First-principles data

| formula | symmetry | system | theory | result | experiment |
|---|---|---|---|---|---|
| Eu2AuIn3 | Cmcm | - | PBE+U | volume 28.3 Å³/atom | - |
| 2H-carborundum | - | starting from the wurtzite structure | DFT (PBEsol) | density 3.220 g/cm³; mean distance to the nearest neighbour 1.883 Å; lattice constant a 3.076 Å; lattice constant c 5.048 Å; shortest distance from Si to another atom 1.883 Å | density 3.2 g/cm³ (2H wurtzite, single crystal, X-ray density, X-ray diffraction), a = 3.081, c = 5.039 Å (α, wurtzite) |
| Ba2ZrSnO6 | Fm-3m | - | DFT (r2SCAN) | lattice constant a 8.337 Å; density 6.655 g/cm³; mean distance to the nearest neighbour 2.250 Å | - |
| TaSiC2 | P3m1 | +2.4% biaxial strain in the (0001) plane, other dimensions held | DFT (PBEsol) | density of states within about 0.4 eV of the Fermi level 0.285 states/eV per atom; energy relative to the unstrained cell 20.55 meV/atom; mean in-plane stress, positive in tension 10.85 GPa | - |
| HfCuGe | I4/mmm | - | PET-MAD-S 1.6 (machine-learned potential) | volume 15.8 Å³/atom | - |
| AuAg2Cu2In7 | P2 | under 4 GPa | DFT (r2SCAN) | density of states within about 0.4 eV of the Fermi level 0.336 states/eV per atom | - |
| Bi2Te2S | R3m | - | MACE-MPA-0+D3(BJ) (machine-learned potential) | volume 30.8 Å³/atom | Bi2Te2S (R-3m): volume 32.48 Å³/atom (diffraction) |
| hexagonal iron monogermanide | - | spin-polarized, FM | TPSS | calculated band gap 0.00 eV | FeGe (hexagonal kagome (CoSn type), P6/mmm): band gap 0 eV (metallic, no gap) |
| SnGe3Se4 | - | two-dimensional structure | PBE+SOC | calculated smallest direct gap 1.122 eV | - |
| LaOBiSe2 | P4/nmm | - | HSE03 | calculated band gap 1.08 eV | - |
| SnMoS4 | - | two-dimensional structure | DFT (PBEsol) | formation energy -0.38 eV/atom | - |
| LaScSi2O7 | C2 | under biaxial strain of +2.4% in the (010) plane | DFT (PBEsol) | hole mass (harmonic mean over directions) 2.277 m_e | - |
| PbBi | P4/mmm | under biaxial strain of -2% in the (110) plane | PET-OMAD-S (machine-learned potential) | energy relative to the unstrained cell 2.216 meV/atom; mean in-plane stress, positive in tension -0.624 GPa | - |
| NbTa2O6 | P-3m1 | +2.4% biaxial strain in the (0001) plane | CHGNet 0.3.0 (machine-learned potential) | energy relative to the unstrained cell 8.172 meV/atom; mean in-plane stress, positive in tension 5.949 GPa | - |
| SnPbI4 | P2/m | - | rev-vdW-DF2 | formation energy -0.87 eV/atom | - |
| SrPbCuO3 | Imm2 | under 10 GPa | DFT (PBEsol) | longest distance from Sr to its first shell of neighbours 2.561 Å; change in volume -7.611 % | - |